[r²SCAN] zinc-blende SiGe (F-43m), Se on Si's site, an ordered alloy, net spin 1 μB at charge +1 and 0 μB at charge 0 (remark: such barriers missed their lab check, and real ones can be far lower): Marcus barrier for conduction-band electron capture by the +1 charge state = 0.61 eV, classical thermal barrier for hole capture from the 1D configuration-coordinate model, starting charge state 0 = 2.46 eV
[r²SCAN] monoclinic HfO2, vanadium-on-hafnium substitution, spin-polarized, total moment 1 μB at charge state 0 and 2 μB at charge state -1 (remark: the host also self-traps holes; such energies were too low in their lab check): Eem for hole capture at q = -1 (vertical, if radiative) = 1.13 eV, vertical hole photoionization energy of the defect in charge state 0 = 3.12 eV
[r²SCAN] a-GaZnO (Ga:Zn = 1:1), O atom (bonded to 2 Ga and 1 Zn; 2.60 Å from the defect) at an O vacancy holding one H (charge +1; as H on metal; the missing O was bonded to 2 Ga and 2 Zn; nearest metals Ga at 1.8 Å, Zn at 2.0 Å, Ga at 2.5 Å, Zn at 2.7 Å and Zn at 2.9 Å) (remark: such values missed their lab check; a learned potential made the glass): ¹⁷O quadrupolar coupling constant C_Q = 5.05 MHz, quadrupole asymmetry parameter η = 0.29
[r2SCAN-D4//ωB97X-D3(BJ)] reaction PbCl3(g) → PbCl2(g) + Cl(g) (remark: not checked against measurements): D_0 = 1.28 eV
[rev-vdW-DF2] loss of one N atom from adsorbed NH2N to the Ru(0001) surface, leaving NH2* and N*: N–N separation in the transition state of the bond undergoing scission = 1.87 angstrom, magnitude of the imaginary vibrational wavenumber at the saddle point, slab kept rigid = 408 1/cm, net Bader charge on the adsorbate in the activated complex = -0.78 e, ZPE correction to the forward barrier = -0.09 eV
[HSE06 on r2SCAN+rVV10 geometries] In- and Ta-codoped o-Hf0.5Zr0.5O2 (Pca2₁), In at 12.5% and Ta at 12.5% of the cation sublattice, zero stress, single Hf12Zr12In4Ta4O64 SQS, lowest-energy unconstrained switching path found, 32 f.u. reversed (remark: not checked against measurements): polarisation switching barrier = 44.0 meV per formula unit
[RPBE] CaSn (Cmcm, orthorhombic), lattice parameters ordered b > a > c: lattice parameter along the a axis = 4.884 angstrom, b lattice parameter = 11.772 angstrom, cell parameter along the c axis = 4.442 angstrom [observed: a = 4.81, b = 11.54, c = 4.35 Å (base-centered orthorhombic Cmcm, single crystal, single-crystal X-ray diffraction, on the paper's own axes)]
[HSE06 ΔSCF on r2SCAN geometries] wurtzite AlN (P63mc), interstitial N, charge -3, atom: N with 5 Al at 1.78 to 2.03 Å, part of the defect (remark: such values missed their lab check): EB(N 1s) − EB(N 1s, perfect crystal) = -3.74 eV
[HISS] amorphous indium gallium zinc oxide (In:Ga:Zn = 2:1:3 in atomic ratio) with interstitial hydrogen, sample #6 (162 atoms), Fermi level at the CBM, relative to ½H2 (remark: a learned potential made the glass; not checked against measurements; includes a lasting rearrangement of the glass): defect formation energy at the lowest-energy site (q = -1, OH beside two trapped electrons) = 0.30 eV
[PBEsol on r2SCAN geometries] single Na atom inserted into an amorphous SiCN:H network with 39 at.% H, charge state q = +1, arithmetic mean over cells (remark: not checked against measurements; the glass is a bond-switching model): migration energy barrier to a distance of 10 Å, referenced to the lowest site = 0.84 eV
[RPBE] Si at the Mo/TiN coincidence phase boundary, (110) plane of Mo against the N-terminated (111) plane of TiN, 1 solute per 0.98 nm², 14:13 surface unit cell match, twist angle 0.8°, TiN strain 0.2% and -2.7% (remark: not checked against measurements; an idealized interface, with no sites tried inside the TiN): E_seg,min (from a bulk Mo substitutional site, negative if bound) = -0.24 eV
[r2SCAN+rVV10 on r2SCAN geometries] initially bare TiN(100), then modified (N replaced by O: 2.8 per nm²), recoil ejection of O from the surface, kick along the outward normal to the O atom, which has 5 O-Ti bonds to the surface and lies 0.14 Å below the highest atom, 0.71 nm² cell at 0 K (remark: not checked against measurements): single-point removal energy of neutral O with no geometry optimization = 8.21 eV
[r²SCAN] a-In–Ga–Zn–O with cation ratio In:Ga:Zn = 1:4:1, Ga atom (bonded to 4 O; 2.93 Å from the defect) at an O vacancy holding two H (charge 0; as two H on metals; the missing O was bonded to 1 In and 2 Ga; nearest metals Ga at 2.1 Å, Ga at 2.4 Å, In at 2.5 Å, Ga at 2.9 Å and Ga at 3.3 Å) (remark: not checked against measurements; a learned potential made the glass; with the core hole its sign may differ): initial-state chemical shift of the Ga 1s binding energy from its mean in the defect-free film = -0.06 eV, initial-state Ga 1s core-level shift (CLS) from the same atom's binding energy in the pristine structure = -0.05 eV
[PBE0-D3(BJ)//ωB97X-D3(BJ)] gas-phase dissociative ionization e⁻ + BMe2(NCO) → BMe2 + NCO⁺ + 2 e⁻ (remark: not checked against measurements): reaction threshold energy from thermochemistry at 0 K = 17.51 eV
[B3LYP-D4/C-PCM] the third intermediate in the aqueous cleavage of the Si-Si bond of SiH(NH2)2-SiH3 (a cluster model of silicon-rich nitride) by HF2⁻, 3 further explicit waters, etchant at 1 mol/L, associative path; at this point: with the bond broken and a new group on the center: Si(central)–Si(leaving) bond length = 4.459 angstrom
[r2SCAN-D4//ωB97X-D3(BJ)] the gas-phase ion-pair formation e⁻ + Hf(EtCp) → Hf⁺ + EtCp⁻ + e⁻ (remark: not checked against measurements; an atom's spin-orbit lowering may be too small): reaction threshold energy from thermochemistry at 0 K = 9.17 eV
[r²SCAN] low-density amorphous structure of InGaZnO4 at 4.75 grams per cubic centimetre, O atom (bonded to 1 In and 3 Zn; 3.35 Å from the defect) at an O vacancy (charge 0; the missing O was bonded to 3 In; nearest metals In at 1.7 Å, In at 1.9 Å, In at 2.0 Å, Zn at 3.1 Å and Zn at 3.4 Å) (remark: such values missed their lab check; a learned potential made the glass): ¹⁷O quadrupolar coupling constant C_Q = -1.23 MHz, quadrupole asymmetry parameter η = 0.60
[rev-vdW-DF2//r2SCAN+rVV10] fluorinated (110) surface of rutile SnO2, with initial terminal and bridging F coverages of 4.7 and 4.7 nm⁻², respectively, after substituting 2 F for each of 0.8 O per nm², reaction O(surface) + 2 HF(g) → 2 F(surface) + H2O(g), lateral cell area of 1.29 nm² (remark: not checked against measurements; a rebuilt layer, which a real surface needn't reach; sensitive to the slab's thickness): mean reaction energy between zero coverage and this coverage = 0.10 eV
[harmonic transition-state theory on optB88-vdW//rev-vdW-DF2] loss of one H atom from adsorbed CH3CH(CH3)N to the Ni(111) surface, leaving CH3C(CH3)N* and H* (remark: the same calculation in rev-vdW-DF2 missed its lab check on barriers): log10 kf(200 °C) in s⁻¹ = 5.7, log10 kf(300 °C) in s⁻¹ = 7.0, log10 kf(400 °C) in s⁻¹ = 8.0, log10 kb (s⁻¹ per site, unit coverages) at 300 °C = 5.2
[rev-vdW-DF2] the reaction CH3N(CH)CH2CH2N(CH2)CH3* → CH3N(C)CH2CH2N(CH2)CH3* + H* on Al/Co-terminated CoAl(110) (remark: not checked against measurements): ΔE_rxn (species adsorbed separately) = -1.38 eV
[PBEsol ΔSCF on r2SCAN+rVV10 geometries] bare α-Al2O3(0001), surface Al atom (bonded to 6 O; 0.7 Å below the adsorbate-free surface's top heavy atom) beside reacted SiCl4 (split into Cl3Si (on Al and O) and Cl (on Al)), coverage 0.73 per nm² (remark: its lab check passed, but had no case like this; other products may be lower): Al 2p3/2 BE shift from the substrate signal = 0.18 eV
[optB88-vdW//rev-vdW-DF2] TiZn16 (Cmcm) (remark: not checked against measurements): ΔHf(298 K), harmonic approximation = -0.054 eV atom⁻¹
[r2SCAN on r2SCAN+rVV10 geometries] α-cristobalite SiO2(101) with 4.9 single silanols per nm², surface O atom (bonded to H and Si, and to Al of the adsorbate; level with the adsorbate-free surface's top heavy atom) beside the adsorbed product of the step O-AlMe(OiPr)* + H → O-Al(OiPr)* + CH4 (earlier: AlMe2(OiPr) monomer binds at O-H and loses Me as CH4), coverage 0.61 per nm² (remark: the product may have lower forms): Bader charge on O in the ground state = -1.55 e, O Bader charge (core-hole state, incl. hole charge) = -1.13 e
[HSE06 on r2SCAN geometries] amorphous Ga-Zn oxide (Ga:Zn = 2:1), O atom (bonded to 2 Ga and 1 Zn; 3.24 Å from the defect) at an O vacancy holding one H (charge -1; as H on metal; the missing O was bonded to 3 Ga; nearest metals Ga at 1.4 Å, Ga at 1.6 Å, Ga at 2.2 Å, Ga at 3.4 Å and Zn at 3.4 Å) (remark: such values missed their lab check; a learned potential made the glass; metals trap two of the electrons, and in HSE06 such forms are almost never as stable as charge +1): ¹⁷O quadrupolar coupling constant C_Q = 5.85 MHz